Computed values

At the DFT-PBEsol level, In2GaAlSe6 [Cm] shows a calculated min. direct gap of 0.828 eV.

At the DFT-PBEsol level, tantalum pentoxide (Ta2O5) [Pmmn] ((010) plane strained biaxially by -1%) shows an electron effective mass of 0.40 m₀.

At the DFT-PBEsol level, Ba3B6Ge2O16 [P-1] (-1% biaxial strain in the (001) plane) shows a first-shell O bond distance (max.) of 1.505 Å and a strain perpendicular to the (001) plane of 0.539 %.

According to PBE+U, silver indium tungstate (AgInW2O8) [P2] has a calculated E_gap of 1.3 eV. When AgInW2O8 (phase not stated) is measured, the band gap is 3.12 eV.

At the DFT-r2SCAN level, CrB-type calcium monosilicide [Cmcm] (-3% strain along [010], no Poisson relaxation) shows a DOS within ~0.2 eV of EF of 0.346 states/eV per atom and an average band velocity magnitude at EF of 3.778 10⁵ m/s.

According to DFT (LDA), NaAsF4 [R-3m] (remark: without LO-TO splitting) has a highest phonon wavenumber at q = 0 (without LO–TO splitting) of 463 1/cm.

According to DFT-PBE, MnNi6O8 [R-3m] has a largest local spin magnetic moment μ_spin of 1.320 Bohr magnetons.

According to DFT-r2SCAN, TiTaNb2Rh4 [Amm2] (remark: doubtful: it includes the strain energy of another functional's geometry) has a heat of formation of -0.6 eV atom⁻¹.

According to PET-OMat-S (machine-learned potential), Cd5HgS6 [P3m1] has a heat of formation of -0.6 eV atom⁻¹.

At the DFT (LDA) level, AgAsBiI [R3m] (cell parameters taken from AgBiPI) (remark: without LO-TO splitting) shows a highest phonon wavenumber at q = 0 (without LO–TO splitting) of 189 1/cm.

According to PET-MAD-S 1.6 (machine-learned potential), MoO12W3 [P4/mmm] has a shear modulus (VRH average) of 116.7 GPa, a Young's modulus (Voigt–Reuss–Hill average) of 297.1 GPa, a C11 of 566.5 GPa, a C12 of 44.07 GPa, a C13 of 44.84 GPa and a C33 of 564.9 GPa.

At the PBE+D3(BJ) level, AuBi2In2 [I4mm] shows a DOS within ~0.2 eV of EF of 0.527 states/eV per atom.

According to PET-MAD-S 1.6 (machine-learned potential), LaAgZn [P-6m2] (+1% uniaxial strain along [11-20]) has a mean atomic volume of 23 A^3/atom.

At the DFT (LDA) level, TiGeSi2O8 [P3m1] (at 10 GPa) shows a harmonic mean of the directional hole effective masses of 1.721 m₀.

According to DFT-PBEsol, GeO6Si2 [C2] ((001) plane strained biaxially by +1%) has a length of lattice vector a of 8.756 Å, a b lattice parameter of 4.976 Å, a unit cell dimension c of 5.493 Å, a calculated density of 3.120 g/cm^3, a mean NN distance of 1.639 Å and a shortest O–neighbor distance in the first coordination shell of 1.623 Å.

According to DFT-r2SCAN, Ca3Hf2O9Zr [P4/mmm] (remark: doubtful: it includes the strain energy of another functional's geometry) has a heat of formation of -3.5 eV atom⁻¹.

At the PBE+D4 level, CaGa5 [F-43m] shows a mean atomic volume of 20 A^3/atom.

At the DFT (LDA) level, InGaN2 [P-4m2] (remark: without LO-TO splitting) shows a highest phonon wavenumber at q = 0 (without LO–TO splitting) of 630 1/cm.

At the DFT-r2SCAN level, HfK2MoO6 [P4/mmm] shows a DOS within ~0.2 eV of EF of 0.105 states/eV per atom.

According to DFT-PBE, GaN4Sc2Y [P4/mmm] ((001) plane strained biaxially by +1.5%) has a calculated min. direct gap of 0.338 eV.

At the DFT-PBEsol level, Ge2N4Si [R3m] shows a length of lattice vector a of 5.709 Å, a unit cell dimension c of 13.97 Å, a calculated density of 5.796 g/cm^3 and a mean NN distance of 1.866 Å.

At the DFT-PBEsol level, Mg4SnSiO8 [F-43m] shows a lowest zone-center optical phonon frequency (negative if imaginary) of 161.3 1/cm, a direction-averaged optical dielectric constant of 3.449, a long-wavelength refractive index n∞ averaged over polarisation directions of 1.857 and a signed birefringence (nε − nω) of 0.000.

At the DFT-PBEsol level, a 2D sheet of Nb2S8TaV shows a DOS within ~0.2 eV of EF of 0.584 states/eV per atom and a largest local spin magnetic moment μ_spin of 0.981 Bohr magnetons.

According to DFT-PBE, Nb2Se3 [P2_1/m] (uniaxial strain ε = +1.2% along [100]) has a calculated E_gap of 0.0 eV. In the lab, unstrained Nb2Se3 (P21/m) shows a band gap of 0 eV (a metal, no gap).

At the PET-OMat-S (machine-learned potential) level, AlAsInSb [Pmm2] shows a mean atomic volume of 24 A^3/atom.

At the DFT-PBEsol level, AlLiPtSn [F-43m] shows a lowest zone-center optical phonon frequency (negative if imaginary) of 118.5 1/cm.

At the DFT-HSE06 level, a 2D sheet of SSeTi (cell parameters taken from ZrSSe) shows an electron affinity of 5.3 eV.

At the DFT-PBEsol level, Zn3P2 [Pn-3m] shows a mean atomic volume of 18 A^3/atom. Experimentally, Zn3P2 (P42/nmc) has a volume of 18.59 Å³/atom (diffraction).

According to DFT-PBEsol, GeSi2Sn [Pmm2] (+3% strain along [001], no Poisson relaxation) has a mean NN distance of 2.472 Å, a shortest Sn–neighbor distance in the first coordination shell of 2.592 Å and a first-shell Sn bond distance (max.) of 2.624 Å.

At the DFT-PBE level, zinc sulfate (ZnSO4) [F-43m] shows a length of lattice vector a of 7.859 Å, a calculated density of 2.209 g/cm^3, a mean NN distance of 1.550 Å, a shortest O–neighbor distance in the first coordination shell of 1.474 Å and a first-shell O bond distance (max.) of 1.474 Å. Measurements on ZnSO4 (orthorhombic, Pnma) find a density of 3.8 g/cm³ (298 K).

According to DFT-PBEsol, brookite (titanium dioxide) ((001) plane strained biaxially by +2.4%) has a first-shell O bond distance (max.) of 2.047 Å and a strain perpendicular to the (001) plane of -2.413 %.

According to DFT-PBEsol, LuO7Si2Y [C2] has a transverse sound velocity vt of the polycrystalline aggregate of 3.491 km s⁻¹ and a ΘD (elastic) of 497.9 K.